1. Al₂AsBi (I4̄2d, no. 122), neutral As on the Al site (AsAl), 32-atom supercell: DD-RSH-CAM calculated widest gap near the Fermi level 0.417 eV, calculated gap between filled and empty levels 0.417 eV
2. Mg₃Se₄Te₄Zn₅ (Pm, no. 6), neutral missing Te atom (VTe) (site 1 of 4), 32-atom supercell: GW (G0W0@PBEsol) calculated widest gap near the Fermi level 1.917 eV, calculated gap between filled and empty levels 1.917 eV
3. GaSe (P6̄m2, no. 187), Au substituting for Se (AuSe) (site 2 of 2), site fraction 1/16: HSE06+D3(BJ) (remark: doubtful) calculated widest gap near the Fermi level 0.557 eV, net spin moment of the cell 0.500 μB, largest spin moment on one atom 0.065 μB [experiment: undoped GaSe (layered bulk, P-6m2): band gap = 2.1 eV (photoluminescence)]
4. Cd₅S₄Te₂Zn (P3m1, no. 156), neutral missing S atom (VS) (site 3 of 4), 36-atom supercell: HSE06 calculated widest gap near the Fermi level 0.792 eV, calculated gap between filled and empty levels 0.792 eV
5. ordered W₀.₂₅Mo₀.₇₅Se₂ (Imm2, no. 44): HSE06 calculated widest gap near the Fermi level 1.399 eV, calculated gap between filled and empty levels 1.399 eV
6. BiCa₂Na₃O₆ (Fddd, no. 70): HSE06 calculated widest gap near the Fermi level 3.318 eV, calculated gap between filled and empty levels 3.291 eV
7. O₆ScY₃ (Cmc2₁, no. 36), Al substituting for Sc (AlSc), site fraction 1/4: DSH calculated widest gap near the Fermi level 7.062 eV, calculated gap between filled and empty levels 7.062 eV
8. Br₄InRbTl₂ (P2/m, no. 10), neutral missing Tl atom (VTl) (site 2 of 2), 32-atom supercell: HSE06 calculated widest gap near the Fermi level 2.350 eV, calculated gap between filled and empty levels 0.000 eV